Calculated properties

- tetragonal gamma-lithium metaaluminate: r²SCAN volume 10.4 Å³ per atom; vs lab value: volume = 10.43 Å³/atom (345 K, diffraction)
- SrRh2Ga3 in Cmcm: r²SCAN volume 18.7 Å³ per atom
- neptunium sesquicarbide in I-43d: r²SCAN volume 14.0 Å³ per atom
- Ge2Se3 in P-31m: optB86b-vdW volume 27.6 Å³ per atom
- AgHg6F12 in R-3: r²SCAN volume 15.9 Å³ per atom
- YTa3O9 in P21/m: HSE volume 12.4 Å³ per atom
- Tm5Cd3 in P4/mmm: r²SCAN volume 26.4 Å³ per atom
- Zn2GaO2N in Cmc21: HSE volume 11.8 Å³ per atom
- Bi3ScS6 in P2_1/m: r2SCAN+rVV10 volume 23.0 Å³ per atom
- Sc5S6 in C2/m: r²SCAN volume 19.0 Å³ per atom
- ScIn in P4/mmm: r²SCAN volume 22.3 Å³ per atom
- bismuthinite (Bi2S3) in Pnma, no spin: r2SCAN+rVV10 volume 26.8 Å³ per atom; vs lab value: Bi2S3 (Pnma): volume = 25.35 Å³/atom (diffraction)
- Zr5TiN6 in C2/m: r²SCAN volume 11.7 Å³ per atom
- Er3CSe2 in P-3m1: r²SCAN volume 20.5 Å³ per atom
- CsBa2Bi2O7 in I4mm: r²SCAN volume 17.6 Å³ per atom
- Ca3GeN in Pm-3m: r²SCAN volume 22.1 Å³ per atom; vs lab value: volume = 21.53 Å³/atom (diffraction)